When La2O3 (P21/m, #11) is calculated with r2SCAN, the magnetic moment is 0.00 μB per atom.

When Na4CuCl5 (C2/m) is calculated with r2SCAN, the hole self-trapping energy is 1.64 eV and the single-particle level of the hole polaron measured from the VBM is 2.67 eV.

We ran r²SCAN+rVV10 on K(HNO3)2(NO3) (P1, #1) and found that its rigidity modulus is 6 GPa and its elastic modulus is 15 GPa.

We ran r2SCAN on PbCu12Zn6Ge5S24 (C2, #5) and found that its ε_elec from r2SCAN is 9.55.

When YNb2Pd9 (I4/mmm) is calculated with r2SCAN, the E_surf for the lowest-energy termination of the most easily formed face is 1.53 J/m^2, the Φ (lowest-energy face, lowest-energy termination) is 4.41 eV and the plan-view Pd share of the lowest-surface-energy plane is 96 %.

We ran r²SCAN+rVV10 on Ca3Mg5F16 (P2/c, #13) and found that its rigidity modulus is 44 GPa and its elastic modulus is 113 GPa.

We ran r2SCAN on the (001) surface plane of CrIrAu (P4/nmm, #129) and found that its surface energy is 0.92 J/m^2.

When Li2LaGdNb20O32 (P1, #1) is calculated with r2SCAN, the V/N is 13.0 Å³ per atom.

We ran r²SCAN+rVV10 on the (001) surface of (H3O)Cd(HCl)Cl2F (C2/m) and found that its VBM depth below vacuum (semi-local functional) is 8.49 eV and its semilocal electron affinity χ = E_vac − EC is 5.42 eV.

When CaC2-III is calculated with a fit to the RPA's screening (on r²SCAN's bands), the inverse screening length is 1.34 Å⁻¹.

When the (100) surface plane of Nb3Si5As (C2, #5) is calculated with r²SCAN+rVV10, the workfunction is 4.27 eV.

When the (001) surface plane of Zr6Pd2Au (I4/mmm, #139) is calculated with r2SCAN, the surface energy is 1.53 J/m^2.

When ordered InAs0.5P0.5 (I-42d, #122) is calculated with r2SCAN, the V/N is 27.1 Å³ per atom.

When LiMgTiSbO6 (R3, #146) is calculated with HSE06, the calculated direct band gap is 4.98 eV.

When Mo63Rh9Al8 (P4/mmm) is calculated with r2SCAN, the density is 9.79 g/cm³, the energy above the convex hull of competing phases is 56 meV per atom, the cohesive energy (E_coh) is 5.59 eV atom⁻¹ and the N(EF) is 0.54 per eV per atom.

We ran r²SCAN+U on Rb2SrPbF6 (P21/c, #14) and found that its magnetic moment is 0.00 μB per atom.

We ran HSE06+D3 on ordered In0.25Al0.75Sb (P-43m, #215) and found that its calculated direct band gap is 1.48 eV, its calculated electronic band gap Eg with SOC included is 1.25 eV, its density is 4.83 g/cm³ and its energy above the convex hull of competing phases is 6 meV per atom.

Measurements on Ga2Te3 (sphalerite type, F-43m) find a band gap of 1.1 eV. We ran HSE06 on Ga2Te3 (P61) and found that its calculated band gap is 1.43 eV.

We ran a learned potential, on a structure that the potential relaxed and DFT didn't on Mg9Be (Pmmn, #59) and found that its equilibrium volume V0 from ML force field relaxation only (no DFT relaxation) is 21.00 Å³ per atom, its energy of formation ΔEf from a machine-learned interatomic potential at the geometry optimized with that potential rather than DFT is 0.123 eV atom⁻¹ and its MLIP energy above competing phases (MLIP-relaxed structure, no DFT relaxation) is 123 meV per atom.

We ran HSE06 on GaTaO3 (Pm-3m, #221) and found that its ΔHf is -2.15 eV atom⁻¹.

When Ba2In5B4N4 (P-6m2, #187) is calculated with PBEsol, the V/N is 19.1 Å³ per atom.

We ran derived from VASP (r²SCAN), and from the RPA on the lowest face (on RPBE's orbitals, with r²SCAN's relaxation) on 3C-SiC and found that its RPA Griffith toughness is 1.77 MPa √m.

We ran r2SCAN on Rb3Mg2Cl7 (I4/mmm, #139) and found that its density is 2.80 g/cm³, its energy above the convex hull of competing phases is 0 meV per atom and its cohesive energy (E_coh) is 3.47 eV atom⁻¹.

Experimentally, Ga2S3 (Cc) has a bulk modulus of 49 GPa (powder, high-pressure X-ray diffraction data of Lai et al.). We ran r²SCAN+rVV10 on Ga2S3 (I-4, #82) and found that its compression modulus is 43 GPa.